formula  symmetry  system  method  remark  result  experiment
CdMgO$_6$Sn$_2$  No. 146  biaxial ε$_∥$ = -1.2%, (11$\bar{2}$0) plane  r2SCAN+D3(BJ)  doubtful: it includes the strain energy of another functional's geometry  strain energy per atom -4.635 meV atom⁻¹  -
AlAsGaSb  No. 25  -  r2SCAN meta-GGA  -  transverse sound velocity v$_t$ of the polycrystalline aggregate 2.869 km s⁻¹; Θ$_D$ (elastic) 320.4 K  -
AlAuC$_2$O$_6$  No. 148  -  BLYP  -  E$_f$ -1.5 eV per atom  -
EuGeP$_2$  No. 156  -  r2SCAN meta-GGA  doubtful  density of states within about 0.2 eV of the Fermi energy 0.920 states/eV per atom; spin polarization near the Fermi level 74.94 %  -
Al$_2$GaP$_3$  No. 156  -  HSE06@PBE  -  calculated smallest direct gap 2.469 eV  -
W2SSe3  C2/m  +3% shear strain between [010] and [100]  rev-vdW-DF2  -  harmonic average of the effective mass of holes over crystal directions 0.883 m0; strain energy per atom 1.029 meV atom⁻¹; τ 0.537 GPa  -
Ga$_2$In$_2$SeTe$_3$  No. 42  -  SevenNet-l3i5 (machine-learned potential)  -  lowest zone-center optical phonon frequency (negative if imaginary) -25.16 cm^-1  -
Hg$_2$SeTe  No. 156  +1.2% uniaxial strain parallel to [11$\bar{2}$0]  r2SCAN meta-GGA  doubtful: the gap is so narrow that the bands may be crossed or inverted  calculated bandgap energy 0.0 eV  -
GeO2  P63/mmc  -  GGA-PBEsol  doubtful  V/N 21 Å3/atom  GeO2 (P42/mnm): volume = 9.22 Å³/atom (diffraction)
K$_3$Nb$_2$O$_9$Ta  No. 99  +3% shear, axes [110] and [001]  GGA-PBEsol  doubtful: the cells may differ in a second way, such as a distortion that only some of them made, so their differences needn't come from the stated change  harmonic average of the effective mass of holes over crystal directions 1.633 m0; strain energy per atom 2.031 meV atom⁻¹  -
T′-praseodymium cuprate  No. 139  biaxial ε$_∥$ = -0.5%, (001) plane  GGA-PBE  -  density of states within about 0.2 eV of the Fermi energy 1.746 states/eV per atom; spin polarization near the Fermi level 95.67 %; largest local magnetic moment (spin contribution) 1.714 μ_B; strain energy per atom 0.961 meV atom⁻¹; ⟨σ$_∥$⟩ (tension positive) -1.909 GPa  unstrained Pr2CuO4 (I4/mmm): ordered moment = 0.4 μB (for Cu, neutron diffraction)
MoN$_2$W  No. 194  biaxial ε$_∥$ = +1.6%, (0001) plane  GGA-PBE  -  V/N 10 Å3/atom  -
MoSe$_4$W  -  atomically thin sheet, uniaxial strain of +0.75% in the sheet plane, transverse to the shortest primitive vector  PET-MAD-S 1.6 (machine-learned potential)  without LO-TO splitting  highest phonon wavenumber at q = 0 (without LO–TO splitting) 339 cm^-1  -
Cu$_5$Pt  No. 12  +0.5% uniaxial strain parallel to [001]  WC  -  V/N 12 Å3/atom  -
rock-salt niobium mononitride  -  -  PET-OMat-S (machine-learned potential)  -  Voigt–Reuss–Hill shear modulus 69.32 GPa; aggregate Young's modulus Y (VRH) 191.5 GPa; total energy with respect to the WC structure type 244.8 meV atom⁻¹; polycrystalline Poisson's ratio ν (Hill average) 0.381; v$_L$ (polycrystal) 6.708 km s⁻¹; transverse sound velocity v$_t$ of the polycrystalline aggregate 2.938 km s⁻¹  shear modulus = 165 GPa (Voigt average of elastic constants measured by neutron scattering), Young's modulus = 400 GPa (sound velocity), Poisson's ratio = 0.26 (sound velocity); NbN (hexagonal epsilon-NbN, P63/mmc): longitudinal speed of sound = 8.77 km/s (ceramic, 300 K, ultrasonic interferometry), transverse speed of sound = 4.91 km/s (ceramic, 300 K, ultrasonic interferometry)
Bi$_2$K  No. 227  biaxially strained by +3.6% in the (001) plane, cell otherwise fixed  rSCAN  -  calculated bandgap energy 0.0 eV  unstrained Bi2K (Fd-3m): band gap = 0 eV (a metal, no gap)
carbon dioxide  No. 5  biaxial ε$_∥$ = -1.5%, (001) plane  HSE06@PBE  -  calculated smallest direct gap 10.24 eV  -
Nb$_3$S$_7$SeW  No. 156  P = 3 GPa  GFN1-xTB (tight binding)  -  density of states within about 0.4 eV of the Fermi energy 0.768 states/eV per atom  -
B1 rubidium fluoride  -  -  GGA-PBE  -  ε$_∞$ (isotropic average) 2.060; orientationally averaged refractive index in the long-wavelength limit 1.435; birefringence Δn (n$_e$ − n$_o$) 0.000  electronic permittivity = 1.93, refractive index = 1.396 (at 589 nm, 298 K)
Co$_3$Ni$_4$Pd$_8$Pt  No. 160  P = 16 GPa  CHGNet 0.3.0 (machine-learned potential)  -  V/N 13 Å3/atom  -
In3As2Sb  Cm  -  PET-OMAD-S (machine-learned potential)  -  E$_f$ -0.1 eV per atom  -
Al$_2$BiSb  No. 115  -  GGA-PBEsol  -  calculated smallest direct gap 0.699 eV  -
cadmium metavanadate  No. 12  -  PBEsol+U  -  calculated bandgap energy 2.7 eV  -
Cr$_2$MoSi$_6$  No. 21  biaxial ε$_∥$ = -0.8%, (001) plane  GGA-PBE  -  lattice parameter along the a axis 4.469 Å; lattice parameter b 7.693 Å; unit cell dimension c 6.469 Å; theoretical density 5.503 g/cm3; average nearest-neighbor distance 2.483 Å; shortest Si–neighbor distance in the first coordination shell 2.455 Å  -
ThGa2  I41/amd  -0.8% biaxial strain in the (001) plane  MACE-MPA-0 (machine-learned potential)  -  lowest zone-center optical phonon frequency (negative if imaginary) 57.84 cm^-1  -
Pt2GeSi  Pmn21  +1% biaxial strain in the (010) plane, other dimensions held  GGA-PBE  -  calculated bandgap energy 0.0 eV  -
RuSiSm  No. 129  biaxial ε$_∥$ = +1.6%, (001) plane  GGA-PBEsol  -  V/N 20 Å3/atom  unstrained RuSiSm (P4/nmm): volume = 19.50 Å³/atom (diffraction)
β-silver(I) telluride  -  biaxial ε$_∥$ = +1.6%, (010) plane  r2SCAN meta-GGA  -  lattice parameter along the a axis 8.123 Å; lattice parameter b 4.420 Å; unit cell dimension c 9.197 Å; theoretical density 8.132 g/cm3; average nearest-neighbor distance 2.900 Å; shortest Te–neighbor distance in the first coordination shell 2.904 Å  Ag2Te (monoclinic beta phase, P21/c): a = 8.162, b = 4.467, c = 8.973 Å (P21/c setting, on the paper's own axes); unstrained Ag2Te (hessite, P21/c): density = 8.4 g/cm³ (calculated from X-ray cell)
C$_6$Si$_5$Sn  No. 146  biaxial ε$_∥$ = +1.6%, (0001) plane  GGA-PBEsol  -  harmonic average of the effective mass of holes over crystal directions 0.599 m0; strain energy per atom 9.211 meV atom⁻¹; ⟨σ$_∥$⟩ (tension positive) 8.092 GPa  -
MoS$_4$Sn  No. 65  P = 3 GPa  r2SCAN meta-GGA  -  density of states within about 0.2 eV of the Fermi energy 0.465 states/eV per atom  -
As$_2$CaGaLi  No. 156  biaxial ε$_∥$ = -1.2%, (0001) plane  GGA-PBE  -  V/N 22 Å3/atom  -
S$_8$Sn$_3$Ti  No. 166  +2% uniaxial strain parallel to [1$\bar{1}$00]  r2SCAN meta-GGA  -  lattice parameter along the a axis 7.472 Å; unit cell dimension c 17.43 Å; theoretical density 3.955 g/cm3; average nearest-neighbor distance 2.511 Å; shortest Sn–neighbor distance in the first coordination shell 2.563 Å; longest Sn–X distance (X = first-shell neighbor) 2.595 Å  -